At the PET-OMat, harmonic, on a structure that the potential relaxed and DFT didn't level, La₃Y₂Si₅ in C2/m, No. 12 shows a minimum optical mode frequency at Γ from a machine-learning force field (MLFF, imaginary modes negative) of 60 cm⁻¹, a MLIP highest zone-center phonon frequency without the non-analytical correction of 330 cm⁻¹, a MLIP-predicted frequency of the softest cell-doubling mode (negative for an unstable mode) of 31 cm⁻¹, a frequency of the most unstable phonon mode with a machine-learned interatomic potential (negative, or 0 if all modes are stable) of 0 cm⁻¹, an upper limit of the phonon spectrum predicted by an ML potential of 334 cm⁻¹ and an average phonon frequency from a machine-learning interatomic potential of 178 cm⁻¹. According to PET-OMat, harmonic, on a structure that the potential relaxed and DFT didn't, YFeSc2O6 in Pc has a minimum optical mode frequency at Γ from a machine-learning force field (MLFF, imaginary modes negative) of 45 cm⁻¹, a MLIP highest zone-center phonon frequency without the non-analytical correction of 676 cm⁻¹, a MLIP-predicted frequency of the softest cell-doubling mode (negative for an unstable mode) of 22 cm⁻¹, a frequency of the most unstable phonon mode with a machine-learned interatomic potential (negative, or 0 if all modes are stable) of 0 cm⁻¹, an upper limit of the phonon spectrum predicted by an ML potential of 696 cm⁻¹ and an average phonon frequency from a machine-learning interatomic potential of 334 cm⁻¹. At the PET-MAD, harmonic, on a structure that the potential relaxed and DFT didn't level, SnIrS₄ in C2/m, No. 12 shows a minimum optical mode frequency at Γ from a machine-learning force field (MLFF, imaginary modes negative) of 49 cm⁻¹, a MLIP highest zone-center phonon frequency without the non-analytical correction of 413 cm⁻¹, a MLIP-predicted frequency of the softest cell-doubling mode (negative for an unstable mode) of 21 cm⁻¹, a frequency of the most unstable phonon mode with a machine-learned interatomic potential (negative, or 0 if all modes are stable) of 0 cm⁻¹, an upper limit of the phonon spectrum predicted by an ML potential of 414 cm⁻¹ and an average phonon frequency from a machine-learning interatomic potential of 214 cm⁻¹. At the PET-MAD, harmonic, on a structure that the potential relaxed and DFT didn't level, MoNi₂Si₂ in P2₁/c, No. 14 shows a minimum optical mode frequency at Γ from a machine-learning force field (MLFF, imaginary modes negative) of 103 cm⁻¹, a MLIP highest zone-center phonon frequency without the non-analytical correction of 458 cm⁻¹, a MLIP-predicted frequency of the softest cell-doubling mode (negative for an unstable mode) of 63 cm⁻¹, a frequency of the most unstable phonon mode with a machine-learned interatomic potential (negative, or 0 if all modes are stable) of 0 cm⁻¹, an upper limit of the phonon spectrum predicted by an ML potential of 459 cm⁻¹ and an average phonon frequency from a machine-learning interatomic potential of 250 cm⁻¹. At the PET-MAD, harmonic, on a structure that the potential relaxed and DFT didn't level, BiSc₂Se₅ in C2/m, No. 12 shows a minimum optical mode frequency at Γ from a machine-learning force field (MLFF, imaginary modes negative) of 31 cm⁻¹, a MLIP highest zone-center phonon frequency without the non-analytical correction of 277 cm⁻¹, a MLIP-predicted frequency of the softest cell-doubling mode (negative for an unstable mode) of 12 cm⁻¹, a frequency of the most unstable phonon mode with a machine-learned interatomic potential (negative, or 0 if all modes are stable) of 0 cm⁻¹, an upper limit of the phonon spectrum predicted by an ML potential of 283 cm⁻¹ and an average phonon frequency from a machine-learning interatomic potential of 138 cm⁻¹. At the PET-MAD, harmonic, on a structure that the potential relaxed and DFT didn't level, La₃ScGe₃ in R3c, No. 161 shows a minimum optical mode frequency at Γ from a machine-learning force field (MLFF, imaginary modes negative) of 54 cm⁻¹, a MLIP highest zone-center phonon frequency without the non-analytical correction of 184 cm⁻¹, a MLIP-predicted frequency of the softest cell-doubling mode (negative for an unstable mode) of 38 cm⁻¹, a frequency of the most unstable phonon mode with a machine-learned interatomic potential (negative, or 0 if all modes are stable) of 0 cm⁻¹, an upper limit of the phonon spectrum predicted by an ML potential of 192 cm⁻¹ and an average phonon frequency from a machine-learning interatomic potential of 116 cm⁻¹. At the PET-MAD, harmonic, on a structure that the potential relaxed and DFT didn't level, LaHfSbO6 in P21/c shows a minimum optical mode frequency at Γ from a machine-learning force field (MLFF, imaginary modes negative) of 65 cm⁻¹, a MLIP highest zone-center phonon frequency without the non-analytical correction of 781 cm⁻¹, a MLIP-predicted frequency of the softest cell-doubling mode (negative for an unstable mode) of 40 cm⁻¹, a frequency of the most unstable phonon mode with a machine-learned interatomic potential (negative, or 0 if all modes are stable) of 0 cm⁻¹, an upper limit of the phonon spectrum predicted by an ML potential of 803 cm⁻¹ and an average phonon frequency from a machine-learning interatomic potential of 346 cm⁻¹. At the PET-MAD, harmonic, on a structure that the potential relaxed and DFT didn't level, CaMg5Bi3 in P-3m1 shows a minimum optical mode frequency at Γ from a machine-learning force field (MLFF, imaginary modes negative) of 6 cm⁻¹, a MLIP highest zone-center phonon frequency without the non-analytical correction of 299 cm⁻¹, a MLIP-predicted frequency of the softest cell-doubling mode (negative for an unstable mode) of 3 cm⁻¹, a frequency of the most unstable phonon mode with a machine-learned interatomic potential (negative, or 0 if all modes are stable) of 0 cm⁻¹, an upper limit of the phonon spectrum predicted by an ML potential of 317 cm⁻¹ and an average phonon frequency from a machine-learning interatomic potential of 143 cm⁻¹. At the PET-MAD, harmonic, on a structure that the potential relaxed and DFT didn't level, CaCuSnS2 in Pm shows a minimum optical mode frequency at Γ from a machine-learning force field (MLFF, imaginary modes negative) of 5 cm⁻¹, a MLIP highest zone-center phonon frequency without the non-analytical correction of 345 cm⁻¹, a MLIP-predicted frequency of the softest cell-doubling mode (negative for an unstable mode) of 2 cm⁻¹, a frequency of the most unstable phonon mode with a machine-learned interatomic potential (negative, or 0 if all modes are stable) of 0 cm⁻¹, an upper limit of the phonon spectrum predicted by an ML potential of 345 cm⁻¹ and an average phonon frequency from a machine-learning interatomic potential of 163 cm⁻¹. According to a learned potential, harmonic, on a structure that the potential relaxed and DFT didn't, scheelite-type ScVO4 in I41/a has a minimum optical mode frequency at Γ from a machine-learning force field (MLFF, imaginary modes negative) of 182 cm⁻¹, a MLIP highest zone-center phonon frequency without the non-analytical correction of 840 cm⁻¹, a MLIP-predicted frequency of the softest cell-doubling mode (negative for an unstable mode) of 88 cm⁻¹, a frequency of the most unstable phonon mode with a machine-learned interatomic potential (negative, or 0 if all modes are stable) of 0 cm⁻¹, an upper limit of the phonon spectrum predicted by an ML potential of 942 cm⁻¹ and an average phonon frequency from a machine-learning interatomic potential of 408 cm⁻¹. Experimentally, it has a highest zone-centre phonon of 826.1 cm⁻¹ (powder, Raman). According to PET-MAD, harmonic, on a structure that the potential relaxed and DFT didn't, Sc₂SnO₅ in C2/c, No. 15 has a minimum optical mode frequency at Γ from a machine-learning force field (MLFF, imaginary modes negative) of 137 cm⁻¹, a MLIP highest zone-center phonon frequency without the non-analytical correction of 708 cm⁻¹, a MLIP-predicted frequency of the softest cell-doubling mode (negative for an unstable mode) of 64 cm⁻¹, a frequency of the most unstable phonon mode with a machine-learned interatomic potential (negative, or 0 if all modes are stable) of 0 cm⁻¹, an upper limit of the phonon spectrum predicted by an ML potential of 763 cm⁻¹ and an average phonon frequency from a machine-learning interatomic potential of 369 cm⁻¹. According to PET-MAD, harmonic, on a structure that the potential relaxed and DFT didn't, GaAlBN₃ in P1, No. 1 has a minimum optical mode frequency at Γ from a machine-learning force field (MLFF, imaginary modes negative) of 17 cm⁻¹, a MLIP highest zone-center phonon frequency without the non-analytical correction of 1523 cm⁻¹, a MLIP-predicted frequency of the softest cell-doubling mode (negative for an unstable mode) of 6 cm⁻¹, a frequency of the most unstable phonon mode with a machine-learned interatomic potential (negative, or 0 if all modes are stable) of 0 cm⁻¹, an upper limit of the phonon spectrum predicted by an ML potential of 1525 cm⁻¹ and an average phonon frequency from a machine-learning interatomic potential of 590 cm⁻¹. At the PET-OMat, harmonic, on a structure that the potential relaxed and DFT didn't level, Ba₃SrO₃ in Pmmn, No. 59 shows a minimum optical mode frequency at Γ from a machine-learning force field (MLFF, imaginary modes negative) of 9 cm⁻¹, a MLIP highest zone-center phonon frequency without the non-analytical correction of 384 cm⁻¹, a MLIP-predicted frequency of the softest cell-doubling mode (negative for an unstable mode) of -53 cm⁻¹, a frequency of the most unstable phonon mode with a machine-learned interatomic potential (negative, or 0 if all modes are stable) of -53 cm⁻¹ and an upper limit of the phonon spectrum predicted by an ML potential of 399 cm⁻¹. According to PET-MAD, harmonic, on a structure that the potential relaxed and DFT didn't, TaSn in P6/mmm, No. 191 has a minimum optical mode frequency at Γ from a machine-learning force field (MLFF, imaginary modes negative) of 92 cm⁻¹, a MLIP highest zone-center phonon frequency without the non-analytical correction of 215 cm⁻¹, a MLIP-predicted frequency of the softest cell-doubling mode (negative for an unstable mode) of -34 cm⁻¹, a frequency of the most unstable phonon mode with a machine-learned interatomic potential (negative, or 0 if all modes are stable) of -34 cm⁻¹ and an upper limit of the phonon spectrum predicted by an ML potential of 222 cm⁻¹. At the PET-MAD, harmonic, on a structure that the potential relaxed and DFT didn't level, Nb₂MoTe₄ in P6₃/m, No. 176 shows a minimum optical mode frequency at Γ from a machine-learning force field (MLFF, imaginary modes negative) of 50 cm⁻¹, a MLIP highest zone-center phonon frequency without the non-analytical correction of 249 cm⁻¹, a MLIP-predicted frequency of the softest cell-doubling mode (negative for an unstable mode) of 26 cm⁻¹, a frequency of the most unstable phonon mode with a machine-learned interatomic potential (negative, or 0 if all modes are stable) of 0 cm⁻¹, an upper limit of the phonon spectrum predicted by an ML potential of 249 cm⁻¹ and an average phonon frequency from a machine-learning interatomic potential of 147 cm⁻¹. According to PET-MAD, harmonic, on a structure that the potential relaxed and DFT didn't, SrAlSbO4 in P-1 has a minimum optical mode frequency at Γ from a machine-learning force field (MLFF, imaginary modes negative) of 26 cm⁻¹, a MLIP highest zone-center phonon frequency without the non-analytical correction of 786 cm⁻¹, a MLIP-predicted frequency of the softest cell-doubling mode (negative for an unstable mode) of 10 cm⁻¹, a frequency of the most unstable phonon mode with a machine-learned interatomic potential (negative, or 0 if all modes are stable) of 0 cm⁻¹, an upper limit of the phonon spectrum predicted by an ML potential of 786 cm⁻¹ and an average phonon frequency from a machine-learning interatomic potential of 351 cm⁻¹. At the PET-OMat, harmonic, on a structure that the potential relaxed and DFT didn't level, Mg2VSe4F in P21/m shows a minimum optical mode frequency at Γ from a machine-learning force field (MLFF, imaginary modes negative) of 56 cm⁻¹, a MLIP highest zone-center phonon frequency without the non-analytical correction of 700 cm⁻¹, a MLIP-predicted frequency of the softest cell-doubling mode (negative for an unstable mode) of 16 cm⁻¹, a frequency of the most unstable phonon mode with a machine-learned interatomic potential (negative, or 0 if all modes are stable) of 0 cm⁻¹, an upper limit of the phonon spectrum predicted by an ML potential of 736 cm⁻¹ and an average phonon frequency from a machine-learning interatomic potential of 225 cm⁻¹. At the PET-OMat, harmonic, on a structure that the potential relaxed and DFT didn't level, TiCu₃Au₂ in P4/mmm, No. 123 shows a minimum optical mode frequency at Γ from a machine-learning force field (MLFF, imaginary modes negative) of 71 cm⁻¹, a MLIP highest zone-center phonon frequency without the non-analytical correction of 210 cm⁻¹, a MLIP-predicted frequency of the softest cell-doubling mode (negative for an unstable mode) of -7 cm⁻¹ and an upper limit of the phonon spectrum predicted by an ML potential of 223 cm⁻¹. At the PET-MAD, harmonic, on a structure that the potential relaxed and DFT didn't level, Sr₂YSnN₃ in C2/m, No. 12 shows a minimum optical mode frequency at Γ from a machine-learning force field (MLFF, imaginary modes negative) of 82 cm⁻¹, a MLIP highest zone-center phonon frequency without the non-analytical correction of 518 cm⁻¹, a MLIP-predicted frequency of the softest cell-doubling mode (negative for an unstable mode) of 42 cm⁻¹, a frequency of the most unstable phonon mode with a machine-learned interatomic potential (negative, or 0 if all modes are stable) of 0 cm⁻¹, an upper limit of the phonon spectrum predicted by an ML potential of 533 cm⁻¹ and an average phonon frequency from a machine-learning interatomic potential of 250 cm⁻¹. At the PET-MAD, harmonic, on a structure that the potential relaxed and DFT didn't level, YPSe3 in P21/c shows a minimum optical mode frequency at Γ from a machine-learning force field (MLFF, imaginary modes negative) of 22 cm⁻¹, a MLIP highest zone-center phonon frequency without the non-analytical correction of 353 cm⁻¹, a MLIP-predicted frequency of the softest cell-doubling mode (negative for an unstable mode) of 17 cm⁻¹, a frequency of the most unstable phonon mode with a machine-learned interatomic potential (negative, or 0 if all modes are stable) of 0 cm⁻¹, an upper limit of the phonon spectrum predicted by an ML potential of 360 cm⁻¹ and an average phonon frequency from a machine-learning interatomic potential of 166 cm⁻¹. According to PET-MAD, harmonic, on a structure that the potential relaxed and DFT didn't, Zn₃InSi in Amm2, No. 38 has a minimum optical mode frequency at Γ from a machine-learning force field (MLFF, imaginary modes negative) of -2 cm⁻¹, a MLIP highest zone-center phonon frequency without the non-analytical correction of 507 cm⁻¹, a MLIP-predicted frequency of the softest cell-doubling mode (negative for an unstable mode) of -21 cm⁻¹, a frequency of the most unstable phonon mode with a machine-learned interatomic potential (negative, or 0 if all modes are stable) of -21 cm⁻¹ and an upper limit of the phonon spectrum predicted by an ML potential of 507 cm⁻¹. According to PET-MAD, harmonic, on a structure that the potential relaxed and DFT didn't, Ba3HfO5 in P4/mmm has a minimum optical mode frequency at Γ from a machine-learning force field (MLFF, imaginary modes negative) of -40 cm⁻¹, a MLIP highest zone-center phonon frequency without the non-analytical correction of 582 cm⁻¹, a MLIP-predicted frequency of the softest cell-doubling mode (negative for an unstable mode) of -41 cm⁻¹, a frequency of the most unstable phonon mode with a machine-learned interatomic potential (negative, or 0 if all modes are stable) of -41 cm⁻¹ and an upper limit of the phonon spectrum predicted by an ML potential of 818 cm⁻¹. According to PET-OMat, harmonic, on a structure that the potential relaxed and DFT didn't, CrIrSi₂ in P2₁/c, No. 14 has a minimum optical mode frequency at Γ from a machine-learning force field (MLFF, imaginary modes negative) of 100 cm⁻¹, a MLIP highest zone-center phonon frequency without the non-analytical correction of 444 cm⁻¹, a MLIP-predicted frequency of the softest cell-doubling mode (negative for an unstable mode) of 78 cm⁻¹, a frequency of the most unstable phonon mode with a machine-learned interatomic potential (negative, or 0 if all modes are stable) of 0 cm⁻¹, an upper limit of the phonon spectrum predicted by an ML potential of 444 cm⁻¹ and an average phonon frequency from a machine-learning interatomic potential of 251 cm⁻¹. At the PET-MAD, harmonic, on a structure that the potential relaxed and DFT didn't level, SrSb₂Te₄ in Pnma, No. 62 shows a minimum optical mode frequency at Γ from a machine-learning force field (MLFF, imaginary modes negative) of 11 cm⁻¹, a MLIP highest zone-center phonon frequency without the non-analytical correction of 159 cm⁻¹, a MLIP-predicted frequency of the softest cell-doubling mode (negative for an unstable mode) of 8 cm⁻¹, a frequency of the most unstable phonon mode with a machine-learned interatomic potential (negative, or 0 if all modes are stable) of 0 cm⁻¹, an upper limit of the phonon spectrum predicted by an ML potential of 163 cm⁻¹ and an average phonon frequency from a machine-learning interatomic potential of 84 cm⁻¹.